First-principles data

Ag1 Ge1 Rh1 S4 [Imma] was studied in r²SCAN, where its directionally averaged hole effective mass (harmonic mean) equals 0.629 m_e and its median of the energy distribution of optical transitions equals 3.776 eV. Sn2MnSe3S3 [Cm] was studied in LDA, where its maximum local spin moment equals 2.893 μB. Within r²SCAN, Li3NpO4 [Fmmm] is found to have a V/N of 10.4 A^3/atom. Ag2 V1 [Immm] was studied in r²SCAN (remark: not the ground state; doubtful), where its density of states N(E) averaged over approximately E_F ± 0.2 eV equals 0.950 states/eV per atom, its mean Fermi speed equals 2.318 10⁵ m/s, its Hill shear modulus equals 52.00 GPa, its Young's modulus (Voigt–Reuss–Hill average) equals 139.1 GPa, its Poisson's ratio (Hill) equals 0.338 and its polycrystalline longitudinal elastic wave velocity v_l equals 4.753 km s⁻¹. L12 Pd3Sn [Pm-3m] was studied in PET-OMat-S (machine-learned potential), where its V/N equals 16.5 A^3/atom. Experiment gives it a volume of 15.71 Å³/atom (diffraction). Within r²SCAN, As1 Be1 Cs4 P1 [R3m] is found to have a directionally averaged hole effective mass (harmonic mean) of 1.305 m_e. Within HSE06, Pb5 Se6 Zn1 [C2/m] (+2% uniaxial strain along [001]) is found to have a calculated VBM–CBM gap of 1.05 eV. Within PET-OMat-S (machine-learned potential), Ca2 Fe1 P2 Ru3 Si2 [Ima2] is found to have a formation energy per atom of -0.79 eV atom⁻¹. PN2F5 [P1] was studied in rev-vdW-DF2, where its V/N equals 16.5 A^3/atom. C1 Co2 La2 Si2 [C2/m] was studied in PET-OMat-S (machine-learned potential), where its lowest zone-center optical phonon frequency (negative if imaginary) equals 99.05 cm^-1. Within HSE06+D3(BJ), C5H5N3O [P-1] is found to have a calculated minimum direct energy gap of 3.934 eV. Within r²SCAN+D3(BJ)-ATM, C10H6As4O4 [Fmmm] is found to have a formation energy per atom of -0.13 eV atom⁻¹. Ge2 La1 Ni1 Sn1 [I4mm] was studied in SevenNet-l3i5 (machine-learned potential), where its formation energy per atom equals -0.59 eV atom⁻¹. Within MS0, Hg3 Mg1 Se3 Te1 [P3m1] (+3% biaxial strain in the (11-20) plane) is found to have a strain energy of 11.46 meV atom⁻¹ and a mean in-plane stress σ_∥ (positive = tensile) of 2.122 GPa. KCdCrBr6 [P312] (+1% biaxial strain in the (0001) plane, other dimensions held) was studied in SCAN, where its total magnetic moment per atom equals 0.33 μB/atom. Al7 As8 Ga1 [Pmm2] was studied in r²SCAN, where its formation energy per atom equals -0.61 eV atom⁻¹.